{"compound": "(100)-oriented K₃H₂F surface", "space_group": "Immm", "system": "9.7 Å slab", "method": "r2SCAN+rVV10", "ionization potential (IP) [eV]": 3.69}
{"compound": "(112̄0)-oriented Pb₃SSe₂ surface", "space_group": "P3̄m1", "system": "8.5 Å slab", "method": "r2SCAN", "ionization potential (IP) [eV]": 4.76}
{"compound": "InSbS₄", "space_group": "P2/m", "system": "2D sheet, 1-layer", "method": "HSE06", "ionization potential (IP) [eV]": 7.00}
{"compound": "LaAgF4", "space_group": "P4/mmm", "system": "(101) surface, 9.9 Å film", "method": "vdW-DF-cx", "ionization potential (IP) [eV]": 6.10}
{"compound": "Sn₃S₄Se₂", "space_group": "R3", "system": "2D sheet, 3L", "method": "MS-PBEl", "remark": "doubtful", "ionization potential (IP) [eV]": 6.02}
{"compound": "(101̄0)-oriented In₅AlAs₆ surface", "space_group": "P31m", "system": "12.7 Å slab", "method": "N12-SX", "ionization potential (IP) [eV]": 5.21}
{"compound": "(100)-oriented TlIn₄I₅ surface", "space_group": "Immm", "system": "7.2 Å slab", "method": "PBEsol", "ionization potential (IP) [eV]": 4.59}
{"compound": "(100)-oriented BeCd₄Te₅ surface", "space_group": "Imm2", "system": "4.4 Å slab", "method": "PBEsol", "ionization potential (IP) [eV]": 5.45}
{"compound": "thallium metaperiodate (TlIO₄)", "space_group": "I4₁/a", "system": "(001) slab, 12.6 Å slab", "method": "PBEsol", "ionization potential (IP) [eV]": 7.23}
{"compound": "Sr2ZnPAs", "space_group": "P21/m", "system": "(100) surface, 14.1 Å film", "method": "HISS", "ionization potential (IP) [eV]": 3.55}
{"compound": "Ge2Si", "space_group": "P-3m1", "system": "(10-10) surface, 6.8 Å film, hydrogen-capped", "method": "PBEsol", "ionization potential (IP) [eV]": 4.75}
{"compound": "CeH2P2O6", "space_group": "P-3m1", "system": "sheet, 1 layer", "method": "r2SCAN+D4", "ionization potential (IP) [eV]": 7.04}
{"compound": "(010)-oriented Ga₂Al₃P₄As surface", "space_group": "Imm2", "system": "7.8 Å slab", "method": "r2SCAN", "ionization potential (IP) [eV]": 5.75}
{"compound": "(100)-oriented Cs₂PdS₂ surface", "space_group": "Cmc2₁", "system": "7.4 Å slab", "method": "r2SCAN", "ionization potential (IP) [eV]": 2.72}
{"compound": "Si2GeSn", "space_group": "Ama2", "system": "(100) surface, 6.0 Å film, hydrogen-capped", "method": "rev-vdW-DF2", "ionization potential (IP) [eV]": 4.90}
{"compound": "Y₂O₂BrI", "space_group": "P4mm", "system": "2D sheet, 1-layer", "method": "HSE12", "remark": "doubtful", "ionization potential (IP) [eV]": 7.00}
{"compound": "InTaOBr4", "space_group": "C2", "system": "sheet, 1 layer", "method": "TASK", "ionization potential (IP) [eV]": 6.46}
{"compound": "(110)-oriented KTiPSe₅ surface", "space_group": "C2/m", "system": "13.5 Å slab", "method": "TASK", "ionization potential (IP) [eV]": 5.87}
{"compound": "(010)-oriented LaTaN₂O surface", "space_group": "Pbcm", "system": "5.6 Å slab", "method": "HISS", "ionization potential (IP) [eV]": 5.38}
{"compound": "(110)-oriented RbK₂H₂F surface", "space_group": "I4/mmm", "system": "11.2 Å slab", "method": "HSE06", "ionization potential (IP) [eV]": 4.29}
{"compound": "(100)-oriented Cd₄HgSSe₄ surface", "space_group": "Imm2", "system": "4.3 Å slab", "method": "HSE06", "ionization potential (IP) [eV]": 6.23}
{"compound": "PbSnSe₂", "system": "2D sheet", "method": "LDA", "remark": "doubtful", "ionization potential (IP) [eV]": 5.89}
{"compound": "(001)-oriented ScAgSe₂ surface", "space_group": "P2₁2₁2₁", "system": "13.1 Å slab", "method": "PBEsol", "ionization potential (IP) [eV]": 5.74}
{"compound": "strontium titanium trioxide (SrTiO₃)", "space_group": "R3̄", "system": "(112̄0) slab, 5.4 Å slab", "measured": "SrTiO3 (cubic perovskite, Pm-3m): ionisation energy = 7.5 eV ((001) face, photoelectron spectroscopy)", "method": "HISS", "ionization potential (IP) [eV]": 7.31}
{"compound": "cesium magnesium triiodide (CsMgI₃)", "space_group": "P6₃/mmc", "system": "(101̄0) slab, 7.0 Å slab", "method": "LDA", "ionization potential (IP) [eV]": 5.52}
{"compound": "UO₂Cl", "system": "2D sheet", "method": "HSE06", "ionization potential (IP) [eV]": 7.56}
{"compound": "PbSnTe₂", "system": "(112̄0)-cut slab, ~9 Å thick ({110} of the parent cubic lattice), outermost Te replaced by Se", "method": "rev-vdW-DF2", "ionization potential (IP) [eV]": 4.59}
{"compound": "InGa₃TeSe₃", "space_group": "Cm", "system": "2D sheet, 1-layer", "method": "r2SCAN+D4", "remark": "doubtful", "ionization potential (IP) [eV]": 5.50}
{"compound": "(112̄0)-oriented NaF₃ surface", "space_group": "R3̄m", "system": "5.6 Å slab", "method": "PBEsol", "ionization potential (IP) [eV]": 7.67}
{"compound": "BaTlSb", "space_group": "P63mc", "system": "(10-10) surface, 4.2 Å film", "method": "r2SCAN", "ionization potential (IP) [eV]": 3.64}
{"compound": "(100)-oriented Ga₃Al₂P₅ surface", "space_group": "Imm2", "system": "3.9 Å slab", "method": "HSE06", "ionization potential (IP) [eV]": 6.30}
{"compound": "(100)-oriented YFeF₆ surface", "space_group": "C2/m", "system": "5.2 Å slab", "method": "HSE06", "ionization potential (IP) [eV]": 10.53}